Calculations on PtBe5 [F-43m, #216] ((001) biaxial strain, ε = -3.6%) with GGA-PBEsol (remark: doubtful: the gap is so narrow that the bands may be crossed or inverted) yield a computed energy gap of 0.04 eV.
With r²SCAN+SOC, we obtain for M-yttrium tantalate ([100] axis strained by +3%, remaining dimensions unchanged) a computed Eg (direct) of 4.842 eV. In the lab, unstrained YTaO4 (C2/c) shows an optical gap of 5.0 eV (single crystal, absorption edge from Tauc plots of polarized transmittance).
Calculations on Co3IrTa2 [R-3m, #166] with HSE yield a DOS near EF (about ±0.2 eV) of 0.488 states/eV per atom, a spin polarisation in the vicinity of the Fermi level of -2.69 % and a max. atomic spin moment ms of 2.088 μ_B.
With PET-OMAD-S (machine-learned potential), we obtain for Sn2Mo [I4/mcm, #140] (remark: without LO-TO splitting) a highest optical phonon frequency at Γ of 244 cm^-1.
With HSE, we obtain for Au2SiS3 [Cc, #9] a K0 of 15 GPa.
Calculations on GaIn4As4Sb [I-4m2, #119] with PET-OMAD-S (machine-learned potential) (remark: without LO-TO splitting) yield a highest optical phonon frequency at Γ of 232 cm^-1.
With HSE, we obtain for dreyerite (BVO) (uniaxially strained by -0.8% along [100]) (remark: without LO-TO splitting) a highest optical phonon frequency at Γ of 907 cm^-1. Experiment gives unstrained BiVO4 (I41/amd) a highest zone-centre phonon of 858 cm⁻¹ (Raman).
Calculations on PdNiV4 [Cmmm, #65] with r²SCAN yield a longest V–X distance (X = first-shell neighbor) of 2.853 Å.
With PET-OMAD-S (machine-learned potential), we obtain for Be4SeTe3 [P-4m2] a lowest zone-center optical phonon frequency (negative if imaginary) of 75.92 cm^-1, a mean phonon thermal conductivity κph at a temperature of 300 K of 46.53 W m⁻¹ K⁻¹, a 300 K lattice thermal conductivity (LTC) transverse to the c axis of 51.39 W m⁻¹ K⁻¹, a lattice thermal conductivity in the c direction at 300 K of 36.80 W m⁻¹ K⁻¹ and an isotopically pure lattice thermal conductivity κ_pure at 300 K, averaged over x, y and z of 66.84 W m⁻¹ K⁻¹.
Calculations on InAlBSb3 [Pmn21] with HSE (remark: doubtful: it includes the strain energy of another functional's geometry) yield a heat of formation of 0.08 eV/atom.
With MACE-MPA-0 (machine-learned potential), we obtain for YP2 [P6/mmm, #191] (remark: without LO-TO splitting) a highest optical phonon frequency at Γ of 168 cm^-1.
Calculations on Sn2CaSb [P4/mmm, #123] ((001) biaxial strain, ε = -3%) with r²SCAN+D3(BJ) yield a DOS near EF (about ±0.2 eV) of 0.481 states/eV per atom and an average of the two in-plane principal stresses (tension taken as positive) of -1.981 GPa.